Computed values

crystal, symmetry, system, theory, remark, result, expt.
Al2PtFe4, "R-3m, No. 166", at 2 GPa, GGA-PBEsol, -, D(E) averaged from about 0.2 eV below to about 0.2 eV above E_F 0.464 states/eV per atom; spin polarisation near the Fermi level 11.44 %; maximum site-projected spin moment 2.223 μ_B, -
KBr3, R-3m, -, WC, -, elastic constant C11 11.24 GPa; elastic constant C12 12.07 GPa; elastic constant C13 12.65 GPa; elastic constant C33 27.40 GPa; elastic constant C44 -0.01 GPa, -
L10 CoPt, P4/mmm, +2.25% shear strain between [100] and [001], DFT-LDA, -, D(E) averaged from about 0.2 eV below to about 0.2 eV above E_F 1.189 states/eV per atom; mean Fermi velocity ⟨v_F⟩ 3.776 10⁵ m/s; spin polarisation near the Fermi level -50.49 %; maximum site-projected spin moment 1.666 μ_B; strain energy per atom 3.214 meV per atom; σ_shear 3.579 GPa, "CoPt (P4/mmm): ordered moment = 1.7 μB (for Co, on a powder)"
Pt2MnZr, "Pmmm, No. 47", +1% (001) biaxial strain, GGA-PBEsol, not the ground state, maximum distance from Zr to its first-shell neighbors 2.834 angstrom; lattice strain Δd/d_0 of the (001) planes -0.925 %, -
FeAg3F7, Cmmm, +5.4% shear strain between [100] and [001], r²SCAN, -, D(E) averaged from about 0.4 eV below to about 0.4 eV above E_F 0.351 states/eV per atom; spin polarisation near the Fermi level 56.82 %; maximum site-projected spin moment 4.245 μ_B; strain energy per atom 1.667 meV per atom; σ_shear 0.727 GPa, -
AuCu2Al, P4/mmm, on the lattice of PdCu2Al, LAK, -, theoretical E_g 0.00 eV, -
TaSTe, "F-43m, No. 216", -, GGA-PBEsol, -, D(E) averaged from about 0.4 eV below to about 0.4 eV above E_F 0.684 states/eV per atom, -
YScN2, C2/m, -, r²SCAN, -, enthalpy of formation -2.06 eV atom⁻¹, -
AlIn6Sb7, "R3m, No. 160", -, HSE, -, theoretical E_g 0.49 eV, -
Cd5Hg3S7Se, "P3m1, No. 156", -, GGA-PBEsol, -, theoretical E_g 0.17 eV, -
silver thiogallate, "P3m1, No. 156", "+3% [11-20] uniaxial strain, lateral dimensions fixed", HSE, -, mean NN distance 2.412 angstrom; shortest Ag–neighbor distance in the first coordination shell 2.449 angstrom; maximum distance from Ag to its first-shell neighbors 2.974 angstrom, -
Al2In2P3Sb, "R3m, No. 160", -2% (11-20) biaxial strain, GGA-PBEsol, -, cell volume per atom 24.2 Å³ per atom, -
manganese monosilicide, "Pm-3m, No. 221", -, DFT-LDA, -, cell volume per atom 10.4 Å³ per atom, MnSi (P213): volume = 11.82 Å³/atom (diffraction)
MgCd5Se4Te2, "P3m1, No. 156", -, GGA-PBEsol, -, density 5.370 g/cc; mean NN distance 2.661 angstrom; a-axis length 4.391 angstrom; cell length c 21.43 angstrom; ⟨d⟩ from the Mg site to its 4 NNs 2.613 angstrom, -
C4H4N6S2, "C2/c, No. 15", at 4 GPa, r²SCAN+D3(BJ), -, lowest zone-centre optic mode frequency (negative when imaginary) 61.67 cm-1, -
InCuSc2O5, "P3m1, No. 156", at 3 GPa, r²SCAN, -, a-axis length 3.244 angstrom; cell length c 11.76 angstrom; density 5.396 g/cc; mean NN distance 2.084 angstrom; shortest O–neighbor distance in the first coordination shell 1.973 angstrom; maximum distance from O to its first-shell neighbors 2.392 angstrom, -
PdAgCo4, "P4/mmm, No. 123", -, EAM (force field), -, bulk modulus B 164 GPa, -
Ni4PtFe, "C2/m, No. 12", -, MACE-MPA-0 (machine-learned potential), -, bulk modulus B 212 GPa, -
HfH2S2, "C2/m, No. 12", at the lattice parameters of HfH2Se2, r²SCAN+D3(BJ), doubtful, average electron effective mass 0.75 m0, -
Ti2RuO6, "P312, No. 149", +0.75% (0001) biaxial strain, HSE, -, maximum site-projected spin moment 1.453 μ_B, -
rock-salt thorium mononitride, -, -, rVV10, -, cell volume per atom 17.8 Å³ per atom, volume = 17.01 Å³/atom (diffraction)
FeIr4In3, P4/mmm, on the lattice of FeIr4Al3, MACE-MPA-0 (machine-learned potential), -, polycrystalline shear modulus in the Voigt-Reuss-Hill approximation 98.18 GPa; Hill-averaged Young's modulus 274.6 GPa; elastic constant C11 671.4 GPa; elastic constant C12 238.4 GPa; elastic constant C13 437.3 GPa; elastic constant C33 481.2 GPa, -
InRbAsH, "P6_3mc, No. 186", -, HSE, -, "theoretical direct gap E_g,dir 1.505 eV; polycrystalline shear modulus in the Voigt-Reuss-Hill approximation 19.09 GPa; Hill-averaged Young's modulus 47.00 GPa; elastic constant C11 67.15 GPa; elastic constant C12 24.46 GPa; elastic constant C13 14.36 GPa", -
Ni10Pd4CoFe, "C2/m, No. 12", "+1% [010] uniaxial strain, lateral dimensions fixed", GGA-PBEsol, -, D(E) averaged from about 0.4 eV below to about 0.4 eV above E_F 1.293 states/eV per atom; spin polarisation near the Fermi level -52.85 %; maximum site-projected spin moment 2.745 μ_B; strain energy per atom 1.201 meV per atom; tension-positive uniaxial stress 3.144 GPa, -